C18H8S6 (P21/c): theory against experiment

Volume
- calculated, r2SCAN+rVV10: 12.32 Å³/atom
- expt.: 12.50 Å³/atom (113 K, diffraction)